According to r²SCAN, Cd<sub>4</sub>S<sub>4</sub>SeZn [No. 1] has a mean atomic volume of 24.8 Å3/atom.
At the rev-vdW-DF2 level, BaH<sub>4</sub>O<sub>4</sub>P<sub>2</sub> [No. 68] (+0.5% uniaxial strain along [001]) shows a mean atomic volume of 13.3 Å3/atom. As measured, unstrained BaH4O4P2 (Ccce) has a volume of 13.64 Å³/atom (296 K, diffraction).
At the r²SCAN level, double perovskite MoO<sub>6</sub>Sr<sub>2</sub>Ti [No. 225] shows a mean atomic volume of 12.2 Å3/atom.
According to MACE-MPA-0 (machine-learned potential), Cu2ZnSiS2Se2 [Fmm2] (at 4 GPa) has a mean atomic volume of 19.1 Å3/atom.